First-principles data

- tetragonal Li2Ag3 (No. 139), +2.4% biaxial strain in the (001) plane: PBEsol cell volume per atom 15.8 Å^3/atom
- CuSn3O4, nanosheet: PBEsol density of states N(E) averaged over approximately EF ± 0.2 eV 0.098 states/eV per atom
- monoclinic Ba2BiTaO6, -1.5% biaxial strain in the (100) plane: WC cell volume per atom 15.4 Å^3/atom
- BNbO4 (I41/amd): PBEsol static relative permittivity 16.9
- K3Li3PAs (R3m): PET-MAD-S 1.6 (machine-learned potential) VRH shear modulus G 6.12 GPa, Hill Young's modulus EH 16.57 GPa, c11 33.38 GPa, c12 10.79 GPa, c13 10.85 GPa, c33 37.77 GPa
- orthorhombic In2AlSb2As (No. 44): PBEsol ΔEf -0.13 eV per atom
- Sn3ZnO4 (C2/m): rev-vdW-DF2 ρ_calc 5.553 g/cc, mean nearest-neighbour distance 2.113 Å, lattice parameter along the a axis 22.42 Å, lattice parameter b 4.036 Å, length of lattice vector c 6.419 Å, β angle of the conventional unit cell 90.77 degrees
- cubic PtS2 (No. 205): PBE+D3(BJ) cell volume per atom 16.5 Å^3/atom [expt.: PtS2 (P-3m1): volume 18.26 Å³/atom (diffraction)]
- trigonal In2AlP3 (No. 156): PET-MAD-S 1.6 (machine-learned potential) cell volume per atom 23.9 Å^3/atom
- tetragonal MgPd2Sn2 (No. 129): SevenNet-0 (machine-learned potential) ΔEf -0.38 eV per atom
- Na2TaOsO6 (R-3): PBE density of states N(E) averaged over approximately EF ± 0.2 eV 0.436 states/eV per atom
- rhombohedral ScGaAl2O6 (No. 146): mBJ (remark: doubtful) directional harmonic mean hole mass ⟨1/mh*⟩⁻¹ 1.401 mₑ